Simulation summary

DFT-PBEsol run on Ba2Sr2Ti2Te7Se (space group P1), at 4 GPa finished: lattice constant a = 6.951 Å, lattice constant b = 6.711 Å, lattice constant c = 9.664 Å, density = 5.968 g/cm³, mean distance to the nearest neighbour = 2.716 Å, shortest distance from Te to its first shell of neighbours = 2.528 Å
r2SCAN+D3(BJ) run on In2Ga2Se3Te (space group Cm), -1% (100) biaxial strain finished: lattice constant a = 16.88 Å, lattice constant b = 3.937 Å, lattice constant c = 6.833 Å, density = 5.418 g/cm³, mean distance to the nearest neighbour = 2.531 Å, shortest distance from Ga to its first shell of neighbours = 2.453 Å
DFT-r2SCAN run on MgZn3O4 (space group P-4m2), +1% biaxial strain in the (001) plane finished: lattice constant a = 3.264 Å, lattice constant c = 8.931 Å, density = 4.963 g/cm³, mean distance to the nearest neighbour = 1.974 Å, shortest distance from O to its first shell of neighbours = 1.965 Å, longest distance from O to its first shell of neighbours = 1.985 Å
DFT-r2SCAN run on SrMg2P2 (space group P-3m1), +1.6% uniaxial strain parallel to [0001] finished: lattice constant a = 4.282 Å, lattice constant c = 7.372 Å, density = 2.812 g/cm³, mean distance to the nearest neighbour = 2.704 Å, shortest distance from Mg to its first shell of neighbours = 2.590 Å, longest distance from Mg to its first shell of neighbours = 2.656 Å
DFT-HSE06 run on barium hafnium sulfide (space group R-3c) finished: lattice constant a = 7.088 Å, lattice constant c = 16.98 Å, density = 5.554 g/cm³, mean distance to the nearest neighbour = 2.645 Å
DFT-r2SCAN run on triclinic copper tungstate (remark: not the ground state) finished: lattice constant a = 4.719 Å, lattice constant b = 4.872 Å, lattice constant c = 5.872 Å, density = 7.746 g/cm³, mean distance to the nearest neighbour = 1.849 Å [expt.: a = 4.709, b = 5.845, c = 4.884 Å (triclinic cuproscheelite, powder x-ray diffraction, on the paper's own axes), density 7.5 g/cm³ (298 K)]
DFT-r2SCAN run on B8 barium oxide finished: lattice constant a = 3.787 Å, lattice constant c = 6.617 Å, density = 6.197 g/cm³, mean distance to the nearest neighbour = 2.742 Å [expt.: BaO (rock salt, Fm-3m): density 6.001 g/cm³ (296 K, X-ray density)]
DFT-r2SCAN run on Mn2P (space group I4/mcm) finished: lattice constant a = 5.139 Å, lattice constant c = 4.807 Å, density = 7.370 g/cm³, mean distance to the nearest neighbour = 2.264 Å, shortest distance from P to its first shell of neighbours = 2.264 Å, longest distance from P to its first shell of neighbours = 2.403 Å [expt.: Mn2P (P-62m): density 6.33 g/cm³]
rVV10 run on HfSn3S3Se5 (space group P3m1) finished: lattice constant a = 3.828 Å, lattice constant c = 24.12 Å, density = 5.564 g/cm³, mean distance to the nearest neighbour = 2.691 Å
DFT-r2SCAN run on K2N2F (space group C2/m) finished: lattice constant a = 6.946 Å, lattice constant b = 3.781 Å, lattice constant c = 7.548 Å, density = 2.271 g/cm³, mean distance to the nearest neighbour = 2.065 Å, mean distance from K to its 8 nearest neighbours = 2.820 Å
DFT-r2SCAN run on B4P3Sb (space group Amm2), +1.5% uniaxial strain parallel to [100] finished: lattice constant a = 3.381 Å, lattice constant b = 6.680 Å, lattice constant c = 9.441 Å, density = 4.018 g/cm³, mean distance to the nearest neighbour = 1.995 Å, shortest distance from B to its first shell of neighbours = 1.928 Å
DFT-r2SCAN run on Ta3Mo5 (space group P4mm) finished: lattice constant a = 3.190 Å, lattice constant c = 12.92 Å, density = 12.92 g/cm³, mean distance to the nearest neighbour = 2.744 Å
DFT-HSE06 run on In2Al2P3As (space group R3m), -1.5% (0001) biaxial strain finished: lattice constant a = 3.991 Å, lattice constant c = 40.21 Å, density = 4.054 g/cm³, mean distance to the nearest neighbour = 2.433 Å, shortest distance from In to its first shell of neighbours = 2.496 Å, longest distance from In to its first shell of neighbours = 2.612 Å
DFT-PBEsol run on AlNb2Mo3 (space group P2/m) finished: lattice constant a = 4.383 Å, lattice constant b = 3.269 Å, lattice constant c = 7.003 Å, density = 8.720 g/cm³, mean distance to the nearest neighbour = 2.715 Å, mean distance from Mo to its 8 nearest neighbours = 2.745 Å
DFT-r2SCAN run on GaAl3N4 (space group R3m), at a pressure of 12 GPa finished: lattice constant a = 3.059 Å, lattice constant c = 29.98 Å, density = 4.237 g/cm³, mean distance to the nearest neighbour = 1.862 Å, shortest distance from Al to its first shell of neighbours = 1.848 Å, longest distance from Al to its first shell of neighbours = 1.869 Å
DFT-r2SCAN run on D022 VNi3, -0.75% (001) biaxial strain finished: lattice constant a = 3.464 Å, lattice constant c = 7.188 Å, density = 8.742 g/cm³, mean distance to the nearest neighbour = 2.449 Å, shortest distance from Ni to its first shell of neighbours = 2.449 Å, longest distance from Ni to its first shell of neighbours = 2.496 Å [expt.: unstrained VNi3 (D0_22, I4/mmm): a = 3.54, c = 7.22 Å]
DFT-r2SCAN run on tetragonal scheelite bismuth vanadate, -1% uniaxial strain parallel to [001] finished: lattice constant a = 5.137 Å, lattice constant c = 11.51 Å, density = 7.087 g/cm³, mean distance to the nearest neighbour = 1.842 Å, shortest distance from Bi to its first shell of neighbours = 2.436 Å, longest distance from Bi to its first shell of neighbours = 2.459 Å [expt.: unstrained BiVO4 (pucherite, Pbcn): density 6.57 g/cm³ (calculated from X-ray cell); unstrained BiVO4 (tetragonal scheelite type, I41/a): a = 5.147, c = 11.722 Å]
DFT-r2SCAN run on TiMo5 (space group Cmmm) finished: lattice constant a = 4.444 Å, lattice constant b = 9.460 Å, lattice constant c = 4.451 Å, density = 9.363 g/cm³, mean distance to the nearest neighbour = 2.708 Å
DFT-r2SCAN run on KCuC2 (space group C2/m) finished: lattice constant a = 6.025 Å, lattice constant b = 6.025 Å, lattice constant c = 4.906 Å, density = 2.362 g/cm³, mean distance to the nearest neighbour = 1.849 Å, mean distance from Cu to its 2 nearest neighbours = 1.830 Å
DFT-r2SCAN run on Sr3Ga3Ge2SbO14 (space group P321), +1.5% (0001) biaxial strain finished: lattice constant a = 8.506 Å, lattice constant c = 5.072 Å, density = 5.032 g/cm³, mean distance to the nearest neighbour = 1.896 Å, shortest distance from Ga to its first shell of neighbours = 1.834 Å, longest distance from Ga to its first shell of neighbours = 1.875 Å
r2SCAN+D3(BJ) run on berndtite (tin disulfide) (space group P-3m1) finished: lattice constant a = 3.658 Å, lattice constant c = 5.944 Å, density = 4.407 g/cm³, mean distance to the nearest neighbour = 2.569 Å, shortest distance from Sn to its first shell of neighbours = 2.569 Å, longest distance from Sn to its first shell of neighbours = 2.569 Å [expt.: a = 3.648, c = 5.899 Å (hexagonal), density 4.6 g/cm³ (specific gravity relative to water)]
DFT-r2SCAN run on Ag2HgGeS3Te (space group Cm) finished: lattice constant a = 8.342 Å, lattice constant b = 8.043 Å, lattice constant c = 7.194 Å, density = 5.924 g/cm³, mean distance to the nearest neighbour = 2.404 Å, β of the conventional cell = 124.1 °
r2SCAN+D3(BJ) run on HfTiSe4 (space group P2/m), at a pressure of 1 GPa finished: lattice constant a = 5.996 Å, lattice constant b = 3.635 Å, lattice constant c = 6.296 Å, density = 6.562 g/cm³, mean distance to the nearest neighbour = 2.578 Å, shortest distance from Hf to its first shell of neighbours = 2.638 Å
DFT-r2SCAN run on double perovskite Ba2ScNbO6 (space group Fm-3m), at a pressure of 8 GPa finished: lattice constant a = 8.122 Å, density = 6.304 g/cm³, mean distance to the nearest neighbour = 2.167 Å, shortest distance from Sc to its first shell of neighbours = 2.083 Å, longest distance from Sc to its first shell of neighbours = 2.083 Å, change in volume = -4.399 % [expt.: Ba2ScNbO6 (Fm-3m) at ambient pressure: a = 8.234 Å (X-ray powder diffraction)]
r2SCAN+rVV10 run on HPbSeCl (space group C2/m), +1.5% (001) biaxial strain finished: lattice constant a = 11.23 Å, lattice constant b = 4.348 Å, lattice constant c = 8.815 Å, density = 5.488 g/cm³, mean distance to the nearest neighbour = 2.116 Å, shortest distance from Pb to its first shell of neighbours = 2.765 Å
DFT-r2SCAN run on Al5P2As2Sb (space group R3m), at 1.5 GPa finished: lattice constant a = 3.998 Å, lattice constant c = 49.13 Å, density = 3.431 g/cm³, mean distance to the nearest neighbour = 2.416 Å, shortest distance from As to its first shell of neighbours = 2.443 Å, longest distance from As to its first shell of neighbours = 2.447 Å
DFT-r2SCAN run on Cd7S3SeTe3 (space group R3m) finished: lattice constant a = 4.385 Å, lattice constant c = 75.36 Å, density = 5.339 g/cm³, mean distance to the nearest neighbour = 2.641 Å
DFT-r2SCAN run on Ba2GaNbO6 (space group Fm-3m), -3% biaxial strain in the (111) plane finished: lattice constant a = 7.954 Å, density = 7.051 g/cm³, mean distance to the nearest neighbour = 2.141 Å, shortest distance from Nb to its first shell of neighbours = 1.983 Å, longest distance from Nb to its first shell of neighbours = 1.983 Å, strain normal to the (111) plane = 1.813 %
DFT-PBEsol run on Co3Al (space group Fm-3m) finished: lattice constant a = 5.599 Å, density = 7.711 g/cm³, mean distance to the nearest neighbour = 2.424 Å
DFT-PBEsol run on YAlN2 (space group P3m1) finished: lattice constant a = 3.459 Å, lattice constant c = 5.436 Å, density = 4.241 g/cm³, mean distance to the nearest neighbour = 1.977 Å
DFT-r2SCAN run on YbHgSn (space group P63mc), +1% biaxial strain in the (0001) plane finished: lattice constant a = 4.872 Å, lattice constant c = 7.602 Å, density = 10.46 g/cm³, mean distance to the nearest neighbour = 2.986 Å, shortest distance from Sn to its first shell of neighbours = 2.910 Å, longest distance from Sn to its first shell of neighbours = 3.532 Å
DFT-r2SCAN run on β-molybdenum disilicide (space group P6222) finished: lattice constant a = 4.584 Å, lattice constant c = 6.577 Å, density = 6.332 g/cm³, mean distance to the nearest neighbour = 2.555 Å, mean distance from Si to its 10 nearest neighbours = 2.611 Å [expt.: a = 4.642 Å (CrSi2 type (C40), high-temperature), density 6.29 g/cm³ (C40, hexagonal, X-ray)]